[LAK] Cs2ZnSn3Se8 [P212121]: lattice parameter along the a axis = 7.986 Å, b-axis lattice constant = 13.039 Å, length of lattice vector c = 18.911 Å [measured: a = 7.815, b = 12.653, c = 18.375 Å (293 K, diffraction, on the paper's own axes)]
[vdW-DF2] B2 AlIr: lattice parameter along the a axis = 3.075 Å [measured: a = 2.985 Å (B2)]
[r2SCAN+D3] Nb5Si3 [#140]: lattice parameter along the a axis = 6.554 Å, length of lattice vector c = 11.817 Å [measured: a = 6.57, c = 11.881 Å (tetragonal)]
[r2SCAN meta-GGA] Ta2MgBa3O9 [#164]: lattice parameter along the a axis = 5.781 Å, length of lattice vector c = 7.102 Å [measured: a = 5.782, c = 7.067 Å (trigonal)]
[OFR2] fcc Cu: lattice parameter along the a axis = 3.557 Å [measured: a = 3.615 Å (fcc)]
[LAK] marcasite FeTe2 [#58]: lattice parameter along the a axis = 5.721 Å, b-axis lattice constant = 6.845 Å, length of lattice vector c = 4.257 Å [measured: a = 5.29, b = 6.27, c = 3.86 Å (on the paper's own axes)]
[r2SCAN0] WB4 [#194]: lattice parameter along the a axis = 2.938 Å, length of lattice vector c = 10.900 Å
[AM05] CdBiO2Cl [#11]: lattice parameter along the a axis = 6.301 Å, b-axis lattice constant = 4.208 Å, length of lattice vector c = 7.541 Å, angle between the a and c axes = 95.10 deg [measured: a = 7.588, b = 4.14, c = 6.059 Å (293 K, powder X-ray diffraction, on the paper's own axes)]
[HSE06+D3] BiPdLa [#216]: lattice parameter along the a axis = 6.773 Å [measured: a = 6.82 Å]
[DFT-LDA] ScNdO3 [#62]: lattice parameter along the a axis = 5.724 Å, b-axis lattice constant = 7.889 Å, length of lattice vector c = 5.497 Å [measured: a = 5.777, b = 8.007, c = 5.581 Å (diffraction, on the paper's own axes)]
[BLYP] euclase (BeAlSiO5H): lattice parameter along the a axis = 4.707 Å, b-axis lattice constant = 14.598 Å, length of lattice vector c = 4.853 Å, angle between the a and c axes = 100.52 deg [measured: c = 4.633 Å (euclase, monoclinic, single crystal, 300 K, P21/a setting, single-crystal XRD, on the paper's own axes)]
[r2SCAN+D4] TiS3 [#11]: lattice parameter along the a axis = 5.001 Å, b-axis lattice constant = 3.404 Å, length of lattice vector c = 8.863 Å, angle between the a and c axes = 97.36 deg [measured: a = 4.948, b = 3.379, c = 8.748 Å (single crystal, single-crystal X-ray diffraction, on the paper's own axes)]
[optB86b-vdW] CTGS (TaGa3Ca3Si2O14): lattice parameter along the a axis = 8.118 Å, length of lattice vector c = 4.996 Å [measured: a = 8.107, c = 4.982 Å (single crystal, single-crystal X-ray diffraction)]
[BEEF-vdW] Al2CuO4 spinel: lattice parameter along the a axis = 8.187 Å [measured: a = 8.086 Å (cubic spinel, 298 K)]
[HSEsol] EuSe2 [I4/mcm]: lattice parameter along the a axis = 6.317 Å, length of lattice vector c = 7.756 Å [measured: a = 6.396, c = 7.859 Å (tetragonal, single crystal, 273 K, single-crystal X-ray diffraction)]
[SCAN] cubic BAs [#216]: lattice parameter along the a axis = 4.775 Å [measured: a = 4.777 Å]